1. NaLaCdF6 [P3]: hybrid DFT (HSE06) net spin moment 0.00 μB per atom
2. BiVO₄ [Ama2]: DFT (PBE) heat of formation -1.96 eV atom⁻¹
3. V₂SbI [P6̄m2]: a study of an altermagnet's splitting in HSE06 (with r2SCAN's k-mesh correction) (remark: from a coarse k-mesh) HSE06-calculated average altermagnetic (AM) splitting of opposite-spin bands 0.078 eV
4. Li₂Ca₃Sb₄ [P2₁/c]: r2SCAN+rVV10 heat of formation -0.92 eV atom⁻¹
5. Na5P3O10 [C2/c]: DFT (r2SCAN) calculated bandgap energy 5.45 eV
6. Sc₂Ni [Fddd], spin polarization neglected: DFT (PBE) calculated bandgap energy 0.00 eV [experiment: Sc2Ni (fcc, Fd-3m): band gap 0 eV (a metal, no gap)]
7. K₃AgNiO₃ [I4mm]: DFT (r2SCAN) volume 20.1 A^3/atom
8. TmScTeS₂ [Imm2]: DFT (r2SCAN) volume 27.0 A^3/atom
9. GdAg₃In₂ [R3m]: DFT (r2SCAN) heat of formation -0.17 eV atom⁻¹
10. Cs₂NaMn₃Sn₃ [P6/mmm]: DFT (r2SCAN) net spin moment 0.00 μB per atom
11. RbPaS₃ [Cmcm]: hybrid DFT (HSE06) calculated smallest direct gap 2.57 eV
12. Ga₂S₃ [R3m]: DFT (r2SCAN) heat of formation -0.74 eV atom⁻¹ [experiment: Ga2S3 (Cc): formation enthalpy -516 kJ/mol (298 K, thermochemical tables)]
13. SiC [Cm]: DFT (PBE) net spin moment 0.00 μB per atom
14. RbMoAs [P6₃/m]: DFT (r2SCAN) net spin moment 0.00 μB per atom
15. Ba₂MnF₆ [Fm3̄m]: DFT (PBE) heat of formation -3.23 eV atom⁻¹
16. Ba₄Mn₂TiSiO₁₂ [R3̄m]: DFT (r2SCAN) calculated smallest direct gap 2.34 eV
17. RbUF₄ [Pnma]: DFT (r2SCAN) D_calc 6.63 g/cm^3, energy relative to competing phases -43 meV/atom, E_coh 5.30 eV atom⁻¹
18. Li₂MnS₂ [Fdd2]: DFT (r2SCAN) heat of formation -1.33 eV atom⁻¹
19. Cs₃TlICl₅ [F4̄3m]: DFT (r2SCAN) net spin moment 0.00 μB per atom
20. 3R-AgCoO₂: DFT (r2SCAN) net spin moment 0.00 μB per atom
21. NiPd3Zn [P4/nmm]: DFT (r2SCAN) calculated bandgap energy 0.00 eV
22. RuI₂F₄ [C2/m]: r2SCAN+rVV10 net spin moment 0.00 μB per atom
23. Zr5Cd3 [P63/mcm]: DFT (PBE) volume 22.4 A^3/atom
24. Sc₂Te₃ [Fddd], element: Sc: r2SCAN+U+V (U and V by linear response) largest magnetic moment on any atom calculated with r2SCAN+U+V 0.00 μ_B
25. MnCo₂B₃ [P2₁2₁2₁]: DFT (r2SCAN) heat of formation -0.30 eV atom⁻¹
26. Re2O5F [Cmmm]: DFT (r2SCAN) net spin moment 0.00 μB per atom
27. CsPd3Tl5 [P6/mmm]: DFT (r2SCAN) volume 29.7 A^3/atom
28. PdAs₃ [Im3̄]: DFT (r2SCAN) net spin moment 0.00 μB per atom
29. MgNi₂ZnSb₂ [I4̄2d]: DFT (r2SCAN) D_calc 7.07 g/cm^3, energy relative to competing phases 4 meV/atom, E_coh 3.27 eV atom⁻¹, electronic DOS g(EF) 0.43 per eV per atom
30. FeCoPt₂ [Imm2]: r2SCAN+rVV10 maximum magnetic moment on an individual atom 3.38 μ_B, magnetization 1.28 T, absolute DOS spin polarization at EF 42 %, energy advantage of parallel spin alignment over the best alternative arrangement 40 meV per magnetic atom
31. Cs₂Ni₃S₄ [Fmmm]: hybrid DFT (HSE06) calculated bandgap energy 2.42 eV
32. LaN [Pnma]: r2SCAN+rVV10 heat of formation -1.58 eV atom⁻¹ [experiment: LaN (Fm-3m): formation enthalpy -303 kJ/mol (298 K)]